DFT results

Compound  Symmetry  Case  Functional  Remark  Result  observed
Cs2LaTa2O8  P4/mmm, no. 123  uniaxial [100] strain of +0.8%  MACE-MPA-0 (machine-learned potential)  -  energy relative to the unstrained cell 0.550 meV/atom; uniaxial stress, positive in tension 1.223 GPa  -
IrAl3  R-3m, no. 166  -  r2SCAN meta-GGA  -  calculated band gap 0.0 eV  -
In2PAs  P3m1, no. 156  -  HSE06 hybrid DFT  -  calculated band gap 0.4 eV  -
Mg7PbSe6Te2  Amm2, no. 38  uniaxial [001] strain of +2.4%  DFT (PBEsol)  -  hole mass (harmonic mean over directions) 2.072 m_e; energy relative to the unstrained cell 1.034 meV/atom; uniaxial stress, positive in tension 0.497 GPa  -
Li3SbNi2O6  C2/c, no. 15  -0.75% biaxial strain parallel to (100)  DFT (PBE)  -  largest spin moment on one atom 1.533 μB; energy relative to the unstrained cell 1.125 meV/atom; mean in-plane stress, positive in tension -2.115 GPa  Li3SbNi2O6 (C2/m): ordered moment = 1.62 μB (for Ni, at a low temperature, by neutron diffraction, on a powder)
HfS2  -  sheet, in the HfSe2 lattice  HSE06 hybrid DFT  -  electron affinity 4.7 eV  -
Ga3PSb2  Imm2, no. 44  -  r2SCAN+D3(BJ)-ATM  -  calculated band gap 0.6 eV  -
InGa4AlN6  Cm, no. 8  -  MACE-MPA-0 (machine-learned potential)  without LO-TO splitting  highest zone-center phonon frequency 689 cm-1  -